First-principles data

trigonal divanadium nitride (P-3m1) was studied in DFT-PBE, where its average volume per atom equals 10.6 Å^3/atom. TaN (P63mc) was studied in MACE-MPA-0 (machine-learned potential) (remark: doubtful: it relaxed to a cell whose proportions differ from the given one's by over 8%), where its average volume per atom equals 12.7 Å^3/atom. When TaN (P6/mmm) is measured, the volume is 11.28 Å³/atom (diffraction). rhombohedral ScBi$_{2}$AlO$_{6}$ (R3) was studied in DFT-PBE, where its average volume per atom equals 16.4 Å^3/atom. Within vdW-DF-cx, orthorhombic AgCuAu$_{2}$Sn$_{2}$ (Immm) (remark: doubtful: it relaxed to a cell whose proportions differ from the given one's by over 8%) is found to have an average volume per atom of 19.1 Å^3/atom. Within BLYP, cubic lead(II) titanate (Pm-3m) is found to have an average volume per atom of 13.0 Å^3/atom. In the lab, PbTiO3 (P4mm) shows a volume of 12.62 Å³/atom (298 K, diffraction). Within PBE+D3(BJ), trigonal ordered CdSe$_{0.5}$Te$_{0.5}$ (P3m1) is found to have an average volume per atom of 31.3 Å^3/atom. NaSnN (P63mc) was studied in DFT-PBEsol, where its average volume per atom equals 17.3 Å^3/atom. Experiment gives it a volume of 17.44 Å³/atom (220 K, diffraction). Within DFT-PBEsol, Mo4RuCo (R-3m) (at 1.5 GPa) is found to have an average volume per atom of 15.8 Å^3/atom. Within MACE-MPA-0+D3(BJ) (machine-learned potential), ZnSnO2 (P4mm) is found to have an average volume per atom of 16.5 Å^3/atom. rhombohedral MgZnSi$_{2}$O$_{6}$ (R3) (+1.5% (10-10) biaxial strain) was studied in MACE-MPA-0 (machine-learned potential), where its average volume per atom equals 9.4 Å^3/atom. β-plumbous fluoride was studied in DFT-PBE, where its average volume per atom equals 17.9 Å^3/atom. Experimentally, PbF2 (Fm-3m) has a volume of 18.02 Å³/atom (diffraction). tetragonal Sn$_{2}$GeC (P-4m2) (+1% (001) biaxial strain) was studied in DFT-PBE, where its average volume per atom equals 22.8 Å^3/atom. Within DFT-r2SCAN, cubic LiPt$_{7}$ (Fm-3m) (+0.8% strain applied along the [110] axis) is found to have an average volume per atom of 14.9 Å^3/atom. When unstrained LiPt7 (Fm-3m) is measured, the volume is 14.41 Å³/atom (diffraction). Within PET-OMat-S (machine-learned potential), orthorhombic Ti$_{2}$CN (Pmm2) is found to have an average volume per atom of 10.3 Å^3/atom. Within GFN1-xTB (tight binding), rhombohedral Bi$_{3}$Se$_{4}$ (R-3m) is found to have an average volume per atom of 25.8 Å^3/atom. Experiment gives it a volume of 29.67 Å³/atom (diffraction). Fe2S3 (R-3c) (+3% uniaxial strain along [0001]) was studied in DFT-r2SCAN, where its average volume per atom equals 14.0 Å^3/atom. Within DFT-PBE, monoclinic Zn$_{2}$PbAs (Pm) is found to have an average volume per atom of 22.0 Å^3/atom. TiSnS3Se (P3m1) (-3% biaxial strain in the (0001) plane) was studied in PBE+D3(BJ), where its average volume per atom equals 20.2 Å^3/atom. Within vdW-DF, cubic AlScO$_{3}$ (Pm-3m) is found to have an average volume per atom of 10.0 Å^3/atom. Measurements on AlScO3 (Pnma) find a volume of 9.30 Å³/atom (293 K, diffraction). monoclinic ZrWMo$_{2}$Se$_{2}$Te$_{6}$ (Pm) was studied in r²SCAN+rVV10, where its average volume per atom equals 25.7 Å^3/atom. Within PET-OMat-S (machine-learned potential), Co4GaGe3 (Pmc21) (at 4.5 GPa) is found to have an average volume per atom of 12.9 Å^3/atom. alpha-titanium (P6$_{3}$/mmc) was studied in DFT-PBEsol, where its average volume per atom equals 16.6 Å^3/atom. In the lab, it shows a volume of 17.66 Å³/atom (diffraction). trigonal In$_{6}$GaAlN$_{8}$ (P3m1) (+1.5% (0001) biaxial strain) was studied in MACE-MPA-0 (machine-learned potential), where its average volume per atom equals 15.0 Å^3/atom. rhombohedral Au$_{6}$GaAlF$_{12}$ (R-3m) was studied in PET-MAD-S 1.6 (machine-learned potential), where its average volume per atom equals 14.0 Å^3/atom. HfZrN2 (P4mm) was studied in PET-OMat-S (machine-learned potential), where its average volume per atom equals 11.9 Å^3/atom. perovskite lanthanum indium oxide (-0.75% strain applied along the [010] axis) was studied in DFT-PBE, where its average volume per atom equals 14.4 Å^3/atom. As measured, unstrained LaInO3 (Pnma) has a volume of 13.97 Å³/atom (295 K, diffraction). Within DFT-PBE, tetragonal AsGa$_{2}$AlN$_{4}$ (P-4m2) (under an applied pressure of 3 GPa) is found to have an average volume per atom of 12.5 Å^3/atom. Within DFT-PBE, hexagonal LuGaO$_{3}$ (P6$_{3}$/mmc) is found to have an average volume per atom of 12.4 Å^3/atom. Within DFT-PBE, tetragonal RbAgO (I4/mmm) (relaxed from I-4) is found to have an average volume per atom of 25.9 Å^3/atom. In the lab, it shows a volume of 23.74 Å³/atom (diffraction). Within DFT (LDA), 2H-WSe2 (P63/mmc) is found to have an average volume per atom of 19.5 Å^3/atom. In the lab, it shows a volume of 20.26 Å³/atom (diffraction). Within DFT-PBE, tetragonal RuFeAl$_{2}$ (P4/mmm) (under an applied pressure of 6 GPa) is found to have an average volume per atom of 12.5 Å^3/atom. Within MACE-MPA-0 (machine-learned potential), monoclinic HfGeSiO$_{6}$ (P2) is found to have an average volume per atom of 18.3 Å^3/atom.